Simulation summary

cesium perchlorate [P4/ncc] by r²SCAN → E_f -0.73 eV/atom [measured: CsClO4 (Pnma): formation enthalpy = -443.1 kJ/mol (298.15 K, evaluated thermochemical table)]
SmMnGaAlGe [P4/nmm] by r²SCAN → E_f -0.56 eV/atom
KNbMoO6 [P4bm] by HSE06 with spin-orbit coupling → difference between the direct and fundamental band gaps (HSE06+SOC) 0.00 eV, HSE06 band gap reduction due to spin-orbit coupling 0.00 eV
ZrTaVO7 [P2/c] by r2SCAN+rVV10 → E_f -3.07 eV/atom
Ti2VCoZnSi [Cmcm] by r²SCAN → total density of states (TDOS) at EF 0.56 per eV per atom
BaMoO3F2 [P-1] by G0W0@r2SCAN → theoretical minimum direct gap minus fundamental gap from G0W0, excluding exciton binding 0.10 eV
BaZnW2Te6 [C2/m] by r²SCAN → E_f -0.54 eV/atom
RbSc3In3(NO2)F20 [Pm] by r²SCAN → volume per atom 13.7 Å³/atom
Ti4O [Cmce] by r²SCAN → mass density 4.79 g/cc, cohesive energy of the solid 5.52 eV/atom, total density of states (TDOS) at EF 0.675 per eV per atom
VRu3Ge2 [P4/nmm], (0 0 1) face by r²SCAN → surface energy σ 1.16 J/m^2
Bi3ScMo2O12 [C2/c], (0 1 0) face by r²SCAN → surface energy σ 0.61 J/m^2
Pr3Lu3CrSbTe [Pnnm], (1 1 0) face by r²SCAN → surface energy σ 0.84 J/m^2
Ga6B [P6_3/mcm] by r²SCAN → total magnetic moment per atom 0.00 Bohr magnetons per atom
Zr3TiN5 [C2/m] by r²SCAN → mass density 6.21 g/cc, formation energy ΔEcp relative to the most competing phases 28 meV per atom, cohesive energy of the solid 6.89 eV/atom, total density of states (TDOS) at EF 0.28 per eV per atom
C26H22O2N6S16 [P-1], gap: HSE06, wavelength: 589, thickness: 500 by an independent-particle absorption spectrum (r2SCAN, shifted to HSE06's gap) → theoretical optical absorption edge minus bandgap 1.86 eV, n at 589 nm 2.05, 589 nm birefringence 0.646
CeICl [P6_3mc] by r2SCAN+U → volume per atom 36.2 Å³/atom
B3O3N [R32] by r²SCAN → total magnetic moment per atom 0.00 Bohr magnetons per atom
MnFeHfN3 [Pm] by r²SCAN → volume per atom 11.7 Å³/atom
Pb4Fe3ScO4(BO3)4 [P2_1/c] by r2SCAN+U+rVV10 → mass density 6.29 g/cc, formation energy ΔEcp relative to the most competing phases 4 meV per atom
SrAuP [P6_3/mmc], (11-24) face by r²SCAN → surface energy σ 0.74 J/m^2
hexagonal BaTcO3 by HSE → theoretical lowest direct bandgap 3.00 eV
In12P10S3 [R3] by r2SCAN+rVV10 → shear modulus G 28 GPa, tensile modulus 72 GPa
Ba2CuTe3 [Cmcm] by r²SCAN → volume per atom 37.4 Å³/atom
Mn3CrO6 [Ia-3] by r2SCAN+U → total magnetic moment per atom 1.50 Bohr magnetons per atom